Calculations on ZnS (zinc monosulfide) in P3m1, no. 156 with r²SCAN yield a static dielectric constant of 8.5. Measurements on ZnS (sphalerite, F-43m) find a static permittivity of 8.3 (mineral).
Calculations on TlGaPAs in Pmm2 (-1% uniaxial strain along [001]) with GGA-PBEsol yield a lowest optical phonon at the zone centre (negative if imaginary) of 47.53 cm⁻¹.
Calculations on alpha-quartz silicon(IV) oxide in P3₂21, no. 154 with GGA-PBEsol yield an energy relative to the C2/c structure of -17.53 meV/atom.
Calculations on Ca₂NCl (calcium nitride chloride) in P3̄m1, no. 164 with GGA-PBE yield a formation energy of -1.53 eV per atom.
Calculations on ordered In₀.₅Al₀.₅P in P4̄m2, no. 115 (under uniaxial strain of -0.5% in the [001] direction) with SevenNet-0 (machine-learned potential) yield an energy relative to the unstrained cell of 0.118 meV/atom and a uniaxial stress, positive in tension of -0.322 GPa.
With HSEsol, we obtain for YLuO3 in P3m1 (P3m1 order with 50% unlike pairs) a calculated band gap of 5.51 eV.
With Stillinger-Weber (force field), we obtain for Cd2SSe in P3m1 (-1.5% biaxial strain in the (11-20) plane) a lowest optical phonon at the zone centre (negative if imaginary) of 85.26 cm⁻¹.
Calculations on Hf2 I1 P1 Si2 in P4mm, no. 99 (under uniaxial strain of -1% in the [001] direction) with SevenNet-0 (machine-learned potential) (remark: doubtful: it relaxed to a cell whose proportions differ from the given one's by over 8%) yield an energy relative to the unstrained cell of 0.168 meV/atom and a uniaxial stress, positive in tension of -0.264 GPa.
Calculations on Nb1 O6 Sr2 V1 in P4/mmm, no. 123 with LAK yield a density of states within about 0.2 eV of the Fermi level of 0.119 states/eV per atom, a spin polarisation near the Fermi level of 99.22 % and a largest spin moment on one atom of 1.718 μB.
With GGA-PBEsol, we obtain for BaSnO₃ (barium metastannate) in Imma, no. 74 a volume of 14.1 Å³ per atom. In experiments on BaSnO3 (Pm-3m), the volume is 13.87 Å³/atom (diffraction).
Calculations on As2 Bi1 Cu3 P1 in P6̄m2, no. 187 with LDA yield a density of states within about 0.2 eV of the Fermi level of 0.685 states/eV per atom.
Calculations on InB5P6 in Amm2 with r2SCAN+rVV10 yield a formation energy of 0.21 eV per atom.